LDA gives orthorhombic SrAl (#63) an atomic volume of 31.3 Å³/atom.
PET-OMAD-S+D3(BJ) (machine-learned potential) gives triclinic Al₂SeSBr₂ (#2) (lattice fixed to that of Al₂SeSCl₂) (remark: doubtful: it relaxed to a cell whose proportions differ from the given one's by over 8%; without LO-TO splitting) a highest Γ-point phonon frequency of 487 1/cm.
PET-OMat-S (machine-learned potential) gives hexagonal tricobalt nitride (-0.75% (112̄0) biaxial strain) an atomic volume of 9.6 Å³/atom.
r2SCAN predicts that Sr2CaIn2As4 (C2/m) has an enthalpy of formation of -1.01 eV/atom.
r2SCAN predicts that rhombohedral BeCd₂ZnS₄ (#160) (+2.4% strain along [112̄0], no Poisson relaxation) has a computed bandgap energy of 1.99 eV.
In the lab, P3N5 (Imm2) shows a = 2.613, b = 12.872, c = 4.4 Å (diffraction, on the paper's own axes). In the lab, unstrained P3N5 (γ, Imm2) shows a density of 3.65 g/cm³. r2SCAN predicts that γ-P3N5 (Imm2) (-2% uniaxial strain along [100]) has a unit-cell parameter a of 2.559 Å, a lattice parameter b of 12.91 Å, a unit-cell parameter c of 4.432 Å, a ρ_calc of 3.697 g cm⁻³, a mean nearest-neighbour distance of 1.658 Å and a shortest bond length from N to its first coordination sphere of 1.560 Å.
When Nb2O5 (phase not stated) is measured, the band gap is 3.4 eV (n-type). HSE06+D3(BJ) predicts that R-Nb2O5 (C2/m) has a computed bandgap energy of 3.79 eV.
r2SCAN+D3(BJ) gives K2MgH3F (Immm) (+2% biaxial strain in the (001) plane, other dimensions held) a minimum optical phonon frequency ω_min at the Γ point (imaginary modes negative) of 110.8 1/cm, a ⟨ε∞⟩ of 2.610 and a long-wavelength refractive index n∞ averaged over polarisation directions of 1.615.